Simulation summary

We ran r2SCAN on Ca7Sn16NbO32 (space group Cm) (remark: the magnetic order is undecided) and found that its largest site-resolved magnetic moment is 1.19 Bohr magnetons, its net magnetization is 0.04 T and its min(E_non-FM) − E_FM is -1 meV per magnetic atom.
When W₅MnB₁₈ (space group P3m1, #156) is calculated with r2SCAN, the largest site-resolved magnetic moment is 1.99 Bohr magnetons, the net magnetization is 0.00 T, the abs((N_↑ − N_↓)/(N_↑ + N_↓)) at E_F is 0.00 % and the min(E_non-FM) − E_FM is -24 meV per magnetic atom.
When MgIr2O6 (space group P42/mnm) is calculated with r2SCAN, the largest site-resolved magnetic moment is 0.38 Bohr magnetons, the net magnetization is 0.00 T, the abs((N_↑ − N_↓)/(N_↑ + N_↓)) at E_F is 0.00 % and the min(E_non-FM) − E_FM is -11 meV per magnetic atom.
We ran r²SCAN+rVV10 on NiVTe2 (space group Pmna) and found that its largest site-resolved magnetic moment is 1.73 Bohr magnetons, its net magnetization is 0.00 T, its abs((N_↑ − N_↓)/(N_↑ + N_↓)) at E_F is 0.00 % and its min(E_non-FM) − E_FM is -49 meV per magnetic atom.
When Ce₂SnO₂ (space group I4/mmm, #139) is calculated with r2SCAN, the largest site-resolved magnetic moment is 0.71 Bohr magnetons, the net magnetization is 0.00 T, the abs((N_↑ − N_↓)/(N_↑ + N_↓)) at E_F is 0.00 % and the min(E_non-FM) − E_FM is -14 meV per magnetic atom.
We ran r2SCAN on U₃HfN₄ (space group P2/c, #13) and found that its largest site-resolved magnetic moment is 1.57 Bohr magnetons, its net magnetization is 0.55 T, its abs((N_↑ − N_↓)/(N_↑ + N_↓)) at E_F is 47 % and its min(E_non-FM) − E_FM is 5 meV per magnetic atom.
When ZnMn₂Se₄ (space group Fd3̄m, #227) is calculated with r²SCANh, the largest site-resolved magnetic moment is 4.12 Bohr magnetons, the net magnetization is 0.61 T and the min(E_non-FM) − E_FM is 71 meV per magnetic atom.
We ran r²SCAN+rVV10 on CuCdF₄ (space group I4/mcm, #140) (remark: the magnetic order is undecided) and found that its largest site-resolved magnetic moment is 0.76 Bohr magnetons, its net magnetization is 0.16 T and its min(E_non-FM) − E_FM is 0.0 meV per magnetic atom.
When NiGa₃₅N₃₆ (space group P3m1, #156) is calculated with r2SCAN, the largest site-resolved magnetic moment is 1.72 Bohr magnetons, the net magnetization is 0.00 T and the min(E_non-FM) − E_FM is -8 meV per magnetic atom.
As measured, CuMnO2 (C2/m) has an ordered moment of 3.03 μB (for Mn, roughly, at 4 K, by neutron diffraction, on a powder). We ran r²SCAN+U on CuMnO2 (space group C2/m) and found that its largest site-resolved magnetic moment is 3.39 Bohr magnetons, its net magnetization is 0.00 T and its min(E_non-FM) − E_FM is -26 meV per magnetic atom.
When Ti₃SiN (space group P4/mmm, #123) is calculated with r2SCAN, the largest site-resolved magnetic moment is 0.20 Bohr magnetons, the net magnetization is 0.04 T and the abs((N_↑ − N_↓)/(N_↑ + N_↓)) at E_F is 10 %.
We ran r2SCAN on ScMoN₂ (space group R3̄m, #166) and found that its largest site-resolved magnetic moment is 0.68 Bohr magnetons, its net magnetization is 0.00 T, its abs((N_↑ − N_↓)/(N_↑ + N_↓)) at E_F is 0.00 % and its min(E_non-FM) − E_FM is -33 meV per magnetic atom.